Simulation summary

We ran r2SCAN+rVV10 on a chromium-for-molybdenum substitution (Cr_Mo) in TaW6Mo (space group Cmmm) (1/4 substitution) and found that its substitution energy is 0.76 eV. When VCl3 (space group C2/m) is calculated with LDA, the theoretical band gap is 0.00 eV. In the lab, VCl3 (R-3) shows a band gap of 2.08 eV (film, 1 layer, 4.3 K, scanning tunnelling spectroscopy).